Calculated properties

Calculations on graphite (C) [P6_3/mmc, no. 194] with rVV10 yield a cell volume per atom of 9 Å3/atom. In experiments on C (P63/mmc), the volume is 8.82 Å³/atom (diffraction).
Calculations on the (110) surface of Ag2Sr [Imma, no. 74] (10.1 Å thick film) with PBE yield a work function φ of 2.6 eV.
Calculations on the (110) surface of Al2CoMn [P4/mmm, no. 123] (7.9 Å thick film) with PBEsol yield an E_surf of 2.3 J/m^2.
Calculations on the (010) surface of P2Zr [Pnma, no. 62] (3.5 Å thick film) with PBE yield a work function φ of 4.5 eV.
Calculations on the neutral Hf_Bi defect in BiHfPt [I4mm, no. 107] (27-atom supercell, elemental reference states) with PET-OMat-S (machine-learned potential) yield a formation enthalpy of -0.7 eV.
With r²SCAN, we obtain for Fe6AsP2 [P-6] a calculated band gap of 0.0 eV.
Calculations on the (11-20) surface of BrKO3 [R3m, no. 160] (6.0 Å thick film) with SCAN (remark: doubtful: it includes the strain energy of another functional's geometry) yield an E_surf of 0.2 J/m^2.
Calculations on a film, in (11-20) orientation, of Al2GaSb3 (thickness ≈ 9 Å, indexed as {110} in the underlying cubic cell, As substituted for the outermost Sb) with HSE06@PBE yield a VBM depth below vacuum of 5.2 eV.
Calculations on AuCu2Mn3Sn2 [Pm, no. 6] with r²SCAN yield a magnetic moment per atom of 1.4 Bohr magnetons per atom.
With GFN1-xTB (tight binding), we obtain for the neutral V_Ge defect (next to 1 C) in CGe3 [R3m, no. 160] (28 atoms per supercell) a DOS near E_F (about ±0.4 eV) of 0.201 states/eV per atom.
Calculations on the (11-20) surface of PdTe2 [P-3m1] (4.0 Å film) with PBEsol yield a work function φ of 4.2 eV.
Calculations on the Ga_Al defect in Al2InN5Sc2 [R-3m, no. 166] (1 in every 8 substituted) with PBE yield a lattice constant a of 3.112 Å, a unit cell dimension c of 38.14 Å, an average distance from the dopant site to its 6 nearest neighbors of 2.158 Å and a relative variation of the volume per atom of 0.626 %.
Calculations on SnGe2SeTe2 [P3m1] with PBE yield a ΔH_f of -0.2 eV per atom.
Calculations on CoCu [P2/m] with PBEsol yield a ΔH_f of 0.1 eV per atom.
With LDA, we obtain for Cd5Hg2Mg3S2Se8 [Pm, no. 6] (remark: doubtful: the gap is so narrow that the bands may be inverted) a m_e* of 0.05 m_e.
Calculations on an atomically thin sheet of ordered Sn0.25Ge0.75S with revPBE (remark: doubtful) yield a conduction band minimum below the vacuum level of 3.3 eV.
Calculations on NbWS4 [Cm] with optB88-vdW yield a DOS near E_F (about ±0.2 eV) of 0.448 states/eV per atom.
With PBE+D3(BJ), we obtain for WMo2S6 [Cm] a lattice constant a of 15.06 Å, a b-axis length of 3.154 Å, a unit cell dimension c of 7.019 Å, a density ρ of 6.083 g cm⁻³, a ⟨d_NN⟩ of 2.400 Å and a lattice angle β of the conventional cell of 111.5 deg.
Calculations on the neutral V_I defect in H3ISr2 [P-3m1, no. 164] (24 atoms per supercell) with PBEsol yield a calculated occupied-unoccupied gap of 0.000 eV.
With BLYP, we obtain for the (110) surface of RuRhAl2 [P4/mmm] (4.2 Å film) a calculated band gap of 0.0 eV.
Calculations on a sheet of Sn3S5Se [Cm] (2 layers) with LDA (remark: doubtful) yield a VBM depth below vacuum of 6.3 eV.
With LDA, we obtain for the (110) surface of rock-salt TiN [Fm-3m] (6.0 Å film) (remark: doubtful: it includes the strain energy of another functional's geometry) an E_surf of 3.4 J/m^2.
With CHGNet 0.3.0 (machine-learned potential), we obtain for Ni3O8SiTiZn [R3m, no. 160] a Hill shear modulus of 46.12 GPa, a Hill Young's modulus E_H of 124.3 GPa, a maximum zone-centre phonon frequency ω_max of the modelled cell of 703.2 cm^-1, an enthalpy of mixing ΔH_mix from the F-43m end members Ni4TiSiO8 and Zn4TiSiO8 of -5.850 meV per atom, a Poisson's ratio ν_H in the Hill approximation of 0.347 and a longitudinal acoustic velocity (polycrystalline average) of 6.199 km/s.
Calculations on an atomically thin sheet of CuGaSb2Se5 [P3m1, no. 156] (1L nanosheet) with PBE+D3(BJ) yield a cleavage energy of 0.4 J/m^2.